DFT results

Crystal & Symmetry & Case & Functional & Remark & Result & experiment \\
\hline
In$_{2}$GaAlSe$_{6}$ & #146 & +2.25% uniaxial strain along [0001], other dimensions held & DFT (PBEsol) & - & mean nearest-neighbor separation 2.590 Å; minimum first-shell distance around Ga 2.576 Å; maximum first-shell bond length around gallium 2.637 Å & - \\
SiGe & Cm & +3.6% biaxial strain in the (001) plane, other dimensions held & DFT (PBEsol) & - & mean nearest-neighbor separation 2.439 Å; minimum first-shell distance around Ge 2.429 Å; maximum first-shell bond length around germanium 2.529 Å & - \\
Mo$_{2}$S$_{3}$Se & #31 & +1.5% biaxial strain in the (010) plane & HSE06@PBE & - & computed E$_{g}$^dir 1.598 eV & - \\
C15 HfV2 & Fd-3m & - & LDA+SOC & - & computed VBM–CBM gap 0.00 eV & band gap = 0 eV (C15 Laves (MgCu2 type), a metal, no gap) \\
MgO & P4/mmm & - & optB88-vdW & - & cell volume per atom 15.8 A^3/atom & MgO (Fm-3m): volume = 9.35 Å³/atom (300 K, diffraction) \\
Sn$_{5}$STe$_{4}$ & #139 & - & PET-OMAD-S (machine-learned potential) & - & Hill shear modulus 21.33 GPa; Hill-averaged Young's modulus 55.13 GPa; elastic modulus C$_{11}$ 73.48 GPa; elastic modulus C$_{12}$ 53.20 GPa; elastic modulus C$_{13}$ 5.28 GPa; elastic modulus C$_{33}$ 124.0 GPa & - \\
Cu3Sn & P63/mmc & -3% biaxial strain in the (0001) plane & DFT (PBEsol) & - & mean density of states in a window of roughly ±0.2 eV centred on E$_{F}$ 0.261 states/eV per atom & - \\
gallium nitride & #187 & - & DFT (LDA) & - & cell volume per atom 13.0 A^3/atom & GaN (P63mc): volume = 11.52 Å³/atom (diffraction) \\
InGaAs2 & P3m1 & - & DFT (PBEsol) & without LO-TO splitting & maximum zone-center phonon frequency (no LO-TO splitting) 244 1/cm & - \\
TaNbCN & #25 & +2.4% biaxial strain in the (010) plane, other dimensions held & PET-OMat-S (machine-learned potential) & without LO-TO splitting & maximum zone-center phonon frequency (no LO-TO splitting) 575 1/cm & - \\
HfPtSSe3 & P3m1 & - & DFT (PBEsol) & doubtful: it includes the strain energy of another functional's geometry & ΔH$_{f}$ -0.93 eV per atom & - \\
AgCuCl$_{2}$ & #156 & +2.4% biaxial strain in the (0001) plane & DFT (PBE) & - & (0001) out-of-plane strain -2.342 % & - \\